Computed values

ZrTaN₂ (P6̄m2)
functional: PET-OMAD-S (machine-learned potential)
mean atomic volume: 11.0 A^3/atom

Li₃Al₂GaO₆ (C2/m)
functional: PBEsol
mean atomic volume: 8.3 A^3/atom

ordered AgBr₀.₅Cl₀.₅ (P4/mmm)
functional: PBEsol
mean atomic volume: 21.7 A^3/atom

RbK₂B₂Ta₃O₁₂ (Amm2)
functional: SevenNet-l3i5+D3(BJ) (machine-learned potential)
mean atomic volume: 13.4 A^3/atom

rhombohedral sodium niobium oxide (R3c)
functional: SevenNet-l3i5+D3(BJ) (machine-learned potential)
mean atomic volume: 12.2 A^3/atom
expt.: volume = 11.93 Å³/atom (84 K, diffraction)

SrCu4As2 (R-3m)
functional: PET-OMat-S (machine-learned potential)
mean atomic volume: 17.2 A^3/atom
expt.: volume = 17.08 Å³/atom (diffraction)

GeSi2 (P3m1)
functional: PET-MAD-S 1.6 (machine-learned potential)
mean atomic volume: 21.0 A^3/atom

ordered InSb₀.₇₅As₀.₂₅ (I4̄2m)
functional: PBE
mean atomic volume: 27.1 A^3/atom

ordered K₀.₅Na₀.₅Ta₀.₅Nb₀.₅O₃ (F4̄3m)
functional: PBEsol
mean atomic volume: 12.4 A^3/atom

Mg₂Co (P6₂22)
functional: MACE-MPA-0 (machine-learned potential)
mean atomic volume: 17.2 A^3/atom

Tl₃NbSe₄ (I4̄3m)
functional: PBEsol
mean atomic volume: 29.5 A^3/atom

ordered SrAl₀.₇₅In₀.₂₅Sn (P3m1)
functional: r2SCAN
mean atomic volume: 29.5 A^3/atom

ordered Mg₀.₅Zn₀.₅O (P4/mmm)
functional: PBEsol+D3
mean atomic volume: 9.4 A^3/atom

AgAu₄CuSn₆ (R3)
functional: PBEsol
mean atomic volume: 21.8 A^3/atom

Ta₈BC₃ (P422)
functional: MACE-MPA-0 (machine-learned potential)
mean atomic volume: 13.2 A^3/atom

ZrTiGe2O8 (Immm)
functional: PBEsol
mean atomic volume: 10.5 A^3/atom